Calculated properties

- Mn3Pt4Al (#123): DFT-r2SCAN volume 15 Å³ per atom
- Cr11O15Cl3 (#148): r2SCAN+U+rVV10 volume 11 Å³ per atom
- ordered Rb0.5Na0.5InTe2 (#124): r2SCAN+rVV10 volume 33 Å³ per atom
- CaYMg17 (#160): DFT-r2SCAN volume 24 Å³ per atom
- α-quartz GeO2 (#152): DFT (LDA) volume 13 Å³ per atom; vs observed: volume = 13.53 Å³/atom (diffraction)
- infinite-layer BaFeO2: DFT-r2SCAN volume 16 Å³ per atom
- Er4Os7Ge6 (#229): DFT-r2SCAN volume 17 Å³ per atom
- tetragonal BaCN2: DFT-r2SCAN volume 16 Å³ per atom
- CaIrGe3 (#223): DFT-r2SCAN volume 18 Å³ per atom
- PbAs4O12 (R-3): DFT-r2SCAN volume 14 Å³ per atom
- Be3GaAlSi6O18 (P-31c): DFT-r2SCAN volume 12 Å³ per atom
- AlNbN2 (P63/mmc): r2SCANh volume 9 Å³ per atom